First-principles data

## Sn<sub>2</sub>Ge<sub>3</sub>Si<sub>7</sub> (#156)
r²SCAN results
ΔH<sub>f</sub>: 0.10 eV per atom

## CsPbBr3 (Amm2)
GGA-PBE results
remark: doubtful: it includes the strain energy of another functional's geometry
ΔH<sub>f</sub>: -1.40 eV per atom

## KNaAg2Se2 (Cm)
SevenNet-0 (machine-learned potential) results
ΔH<sub>f</sub>: -0.65 eV per atom

## WMoTe4 (Pmmn)
optB88-vdW results
remark: doubtful: it includes the strain energy of another functional's geometry
ΔH<sub>f</sub>: -0.14 eV per atom

## Li<sub>2</sub>AgSn<sub>2</sub> (#141)
PBE+D3 results
ΔH<sub>f</sub>: -0.32 eV per atom

## CdHg5S6 (Pm)
r²SCAN results
remark: doubtful: it includes the strain energy of another functional's geometry
ΔH<sub>f</sub>: -0.32 eV per atom

## RuCoSi<sub>4</sub> (#12)
GGA-PBEsol results
ΔH<sub>f</sub>: -0.51 eV per atom

## Sc<sub>2</sub>InGaN<sub>4</sub> (#139)
GGA-PBEsol results
ΔH<sub>f</sub>: -1.18 eV per atom

## ZrSeTe (#160), free-standing 2D crystal, 1L
PBE+D3(BJ) results
ΔH<sub>f</sub>: -0.88 eV per atom

## Ca3Ag3SbPAs (P-6)
GGA-PBEsol results
ΔH<sub>f</sub>: -0.76 eV per atom

## PtSn<sub>4</sub> (#68)
MACE-MPA-0 (machine-learned potential) results
ΔH<sub>f</sub>: -0.29 eV per atom

## LaMnSi (#129)
AM05 results
remark: doubtful: it includes the strain energy of another functional's geometry
ΔH<sub>f</sub>: -0.50 eV per atom

## BiSb<sub>3</sub>SeTe<sub>5</sub> (#8)
DFT-LDA results
remark: doubtful: it includes the strain energy of another functional's geometry
ΔH<sub>f</sub>: -0.15 eV per atom

## SrCaIr<sub>2</sub>O<sub>6</sub> (#38)
GGA-PBE results
ΔH<sub>f</sub>: -1.65 eV per atom

## TaNbSe<sub>8</sub> (#89)
r2SCAN+D3(BJ)-ATM results
remark: doubtful: it includes the strain energy of another functional's geometry
ΔH<sub>f</sub>: -0.59 eV per atom

## δ-AuSn (#194)
MACE-MPA-0 (machine-learned potential) results
ΔH<sub>f</sub>: -0.18 eV per atom
experimental value: formation enthalpy -30.5 kJ/mol (at 273 K, by metal solution calorimetry)